RbLi2SbBr6 in R-3, (11-20) surface, 10.3 Å film by HSE => calculated smallest valence-to-conduction band gap at the same k-point 3.493 eV
CoCsC4O4 in I-4, nitrogen-on-oxygen substitution, 1 out of 16 by HISS (remark: doubtful) => calculated largest eigenvalue gap in the neighborhood of the Fermi level 3.302 eV
aluminium oxide (Al2O3) in Pbcn by GGA-PBEsol => mean atomic volume 8.4 Å³ per atom; vs experiment: Al2O3 (R-3c): volume = 8.47 Å³/atom (diffraction)
HgTlCl3 in Pnma, (010) surface, 6.4 Å thick film by r²SCAN => ionization potential (IP) 7.10 eV
Al9Nb2Ta in C2/m, (110) surface, 10.5 Å thick film by r²SCAN => calculated bandgap 0.00 eV
WNb2S4Se2 in Cm, ultrathin sheet, N = 2 layers by r²SCAN (remark: doubtful) => E_vac − EF 6.09 eV
RhIr5Hf6 in P-1, neutral iridium vacancy (next to 8 Hf, 4 Ir and 2 Rh), 24-atom host supercell by rev-vdW-DF2 => average DOS within approximately ±0.4 eV of the Fermi level 0.532 states/eV per atom
SnIr2LaSb in P4/nmm by MACE-MPA-0 (machine-learned potential) => enthalpy of formation -0.67 eV per atom
NbTi5 in Amm2, (010) surface, 6.5 Å thick film by r2SCAN+D3(BJ)-ATM => E_vac − EF 3.33 eV
CuTi3 in P4/mmm, neutral titanium vacancy (next to 12 Ti), Cu-rich limit, 32-atom supercell by r²SCAN => ΔEf 3.21 eV
beryllium telluride (BeTe) in F-43m by LC-ωPBE => mean atomic volume 21.7 Å³ per atom
V3Al in Pm-3n, Ag substituting for Al, 12.5% Ag by GGA-PBEsol => a 4.757 Å, mean dopant-site bond length (CN = 12) 2.709 Å, relative change in volume per atom 0.356 %
AuPd3 in I4/mmm, (100) surface, 9.8 Å thick film by DFT-LDA (remark: doubtful: it includes the strain energy of another functional's geometry) => γ_surf 2.02 J/m2
In5N2PAs2 in Imm2, neutral nitrogen vacancy, 30 atoms per supercell, pure elements as reference by DFT-LDA (remark: doubtful: it includes the strain energy of another functional's geometry) => ΔEf 1.27 eV
MoWSi3C5 in R3m, phosphorus-on-carbon substitution (next to 1 Mo and 3 Si), 1 out of 20 by PET-OMat-S (machine-learned potential) => substitutional energy 0.41 eV
Sn4S4Se3Te in Cm by r²SCAN => a 13.15 Å, b 7.703 Å, c-axis length 7.594 Å
magnesium boron nitride (Mg3BN3) in P4/mmm, (110) surface, 4.4 Å thick film by TPSS => calculated bandgap 1.19 eV
Zr2Ti4C5 in C2/m, sodium-on-zirconium substitution, 1 out of 6 by HSE => average DOS within approximately ±0.4 eV of the Fermi level 0.275 states/eV per atom
Al2NP in P-4m2 by r²SCAN => a 3.482 Å, c-axis length 4.884 Å
FeCuCa2O3S in P4/nmm, (100) surface, 3.7 Å thick film by HSE (remark: doubtful: the run may have ended in a false, metastable or unconverged electronic or spin state) => magnetization M 0.61 Bohr magnetons per atom
RuCo2Ni2 in C2/m, (100) surface, 3.6 Å film by r²SCAN => E_vac − EF 4.77 eV
Co4LaCa in F-43m, neutral cobalt-on-calcium antisite defect, 24-atom host supercell by PBEsol+DMFT => largest long-lived d-shell local moment in the paramagnetic state 1.716 Bohr magnetons, maximum equal-time d-shell moment 1.894 Bohr magnetons
Cu2ZnSnS4 in I-4 by r2SCAN+D3(BJ) => calculated largest eigenvalue gap in the neighborhood of the Fermi level 0.493 eV, calculated occupied-unoccupied gap 0.493 eV
Ni7Y3Ge4 in C2/m, neutral yttrium vacancy (site 2 of 2), 28 atoms per supercell, pure elements as reference by GGA-PBEsol => ΔEf 4.04 eV